formula, space group, case, method, V/N [Å^3/atom], experiment
HfGe2, No. 63, [001] axis strained uniaxially by +1%, HSE06, 17.9, unstrained HfGe2 (Cmcm): volume 18.03 Å³/atom (diffraction)